DFT results

When Br6CuInRb2 (space group P21) is calculated with HSEsol, the calculated direct gap Eg^dir is 2.85 eV, the density ρ is 4.25 g/cm³ and the formation energy with respect to competing phases is 13 meV/atom.
When La2NaO6Ru (space group P21/c) is calculated with r2SCAN+rVV10, the calculated direct gap Eg^dir is 1.40 eV.
When HgO2Tl2 (space group Pbam) is calculated with HSE06, the calculated direct gap Eg^dir is 1.21 eV.
We ran HSE06 on Na3OI (space group P63/mmc) and found that its calculated direct gap Eg^dir is 1.59 eV.
When KLaMg4P4 (space group P2/c) is calculated with HSE06, the calculated direct gap Eg^dir is 1.87 eV.
We ran r2SCANh on AlF7KLa (space group C2/m) and found that its calculated direct gap Eg^dir is 8.84 eV, its density ρ is 4.06 g/cm³ and its formation energy with respect to competing phases is 23 meV/atom.
We ran r²SCAN on vacancy-ordered double perovskite Cl6HfRb2 and found that its calculated direct gap Eg^dir is 4.57 eV.
We ran r2SCAN+U on Ba2MnO6Tc (space group P-6m2) and found that its calculated direct gap Eg^dir is 1.36 eV.
We ran HSE06 on cubic Rb3Sb (space group Fm-3m) and found that its calculated direct gap Eg^dir is 1.40 eV. When it is measured, the band gap is 1.0 eV (cubic, Li3Bi type, p-type).
When ClO2SbZn (space group P21/m) is calculated with HSE06+D3, the calculated direct gap Eg^dir is 4.20 eV, the density ρ is 5.36 g/cm³ and the formation energy with respect to competing phases is 7 meV/atom.
We ran HSE06 on Pb2ZnTeO6 (space group R-3) and found that its calculated direct gap Eg^dir is 3.66 eV, its density ρ is 9.06 g/cm³ and its formation energy with respect to competing phases is 51 meV/atom.
When HgLi4P2 (space group R-3m) is calculated with HSE06, the calculated direct gap Eg^dir is 2.21 eV.
When Br2K (space group I4/mmm) is calculated with HSE06, the calculated direct gap Eg^dir is 2.66 eV.
When AsCuSe (space group Pnma) is calculated with HSE06, the calculated direct gap Eg^dir is 0.25 eV.
When NbSiSe4I4 (space group P-1) is calculated with HSE06, the calculated direct gap Eg^dir is 1.29 eV.
When BrClF10 (space group Cm) is calculated with r2SCAN+rVV10, the calculated direct gap Eg^dir is 4.12 eV.
We ran HSE06 on Lu2O9Pr4 (space group C2/m) (remark: 4f levels left out) and found that its calculated direct gap Eg^dir is 5.06 eV.
We ran HSE06 on C2K2O6Sr (space group R-3m) and found that its calculated direct gap Eg^dir is 5.79 eV.
When BaRaS6Ti2 (space group P3m1) is calculated with HSE06, the calculated direct gap Eg^dir is 0.85 eV.
When CsNaO2 (space group P63/mmc) is calculated with r²SCAN, the calculated direct gap Eg^dir is 2.13 eV.
When BaO3Po (space group P63mc) is calculated with HSE06, the calculated direct gap Eg^dir is 5.16 eV.
We ran r²SCAN on BaIn2P2 (space group P21/m) and found that its calculated direct gap Eg^dir is 0.67 eV.
We ran HSE06 on SbSiTe3 (space group R-3) and found that its calculated direct gap Eg^dir is 0.92 eV. In experiments on it, the band gap is 0.6 eV (powder, optical absorption edge).
When huntite-type B4Fe3O12Y (space group R32) is calculated with r2SCAN+U, the calculated direct gap Eg^dir is 2.69 eV.